Calculated properties

HfMoCo2Si2 [Pmc21], +1.5% isotropic strain within the (001) plane by DFT (PBE) → lattice constant a 3.743 angstrom, b-axis length 7.154 angstrom, c 6.142 angstrom, density 9.058 g/cm3, average nearest-neighbor distance ⟨d_NN⟩ 2.400 angstrom, min. Si–1NN distance 2.265 angstrom
orthorhombic SiSe2 [Ibam], -1.5% isotropic strain within the (001) plane by rev-vdW-DF2 → cell volume per atom 26.8 Å³ per atom [lab value: unstrained SiSe2 (Ibam): volume = 28.25 Å³/atom (diffraction)]
Te11Se [C2], -2% isotropic strain within the (001) plane by DFT (PBEsol) → d_max from Te to its first coordination shell 2.921 angstrom, lattice strain perpendicular to the (001) planes 2.948 %
CsRbGe2Cl6 [P4/mmm] by PET-OMat-S (machine-learned potential) (remark: without LO-TO splitting) → highest phonon wavenumber at q = 0 (without LO–TO splitting) 220 cm^-1
GeSnS2Se2, sheet, uniaxial strain of +1.2% parallel to the shortest primitive vector by DFT (PBEsol) → electron affinity (EA) 5.59 eV
paraguanajuatite (Bi2Se3) by MACE-MPA-0+D3(BJ) (machine-learned potential) → cell volume per atom 28.3 Å³ per atom [lab value: volume = 28.38 Å³/atom (diffraction)]
BiSbCl6, sheet by PBE+D3(BJ) → electron affinity (EA) 4.33 eV
VW2CN2 [P3m1] by DFT (PBEsol) → lattice constant a 2.843 angstrom, c 8.294 angstrom, density 13.12 g/cm3, average nearest-neighbor distance ⟨d_NN⟩ 2.133 angstrom
LuInN2 [P4/mmm] by hybrid DFT (HSE06) → calculated direct gap E_g,dir 0.761 eV
CoMo [Pm-3m] by MACE-MPA-0 (machine-learned potential) (remark: not the ground state) → elastic modulus C11 131.8 GPa, elastic modulus C12 272.3 GPa, elastic modulus C44 80.71 GPa
MoWO6 [P4mm] by PET-MAD-S 1.6 (machine-learned potential) (remark: without LO-TO splitting) → highest phonon wavenumber at q = 0 (without LO–TO splitting) 992 cm^-1
TaNbO5 [Pm], +2.4% isotropic strain within the (001) plane by hybrid DFT (HSE06) → calculated energy band gap 2.70 eV
In4P2AsSb [R3m] by SevenNet-l3i5 (machine-learned potential) → cell volume per atom 29.8 Å³ per atom
B2 MgLu by DFT (LDA) → average DOS within approximately ±0.2 eV of the Fermi level 1.165 states/eV per atom, ⟨v_F⟩ 3.498 10⁵ m/s, polarization-averaged intraband plasma energy 4.592 eV, ⟨ρλ⟩ (orientational average) 10.26 10⁻¹⁶ Ω m²
Cd2LaTaN4 [I-4m2], at 12 GPa by DFT (LDA) → average DOS within approximately ±0.2 eV of the Fermi level 0.075 states/eV per atom
Al2TeSe, sheet, in-plane ε_xx = ε_yy = +2% by LAK (remark: doubtful) → electron affinity (EA) 3.46 eV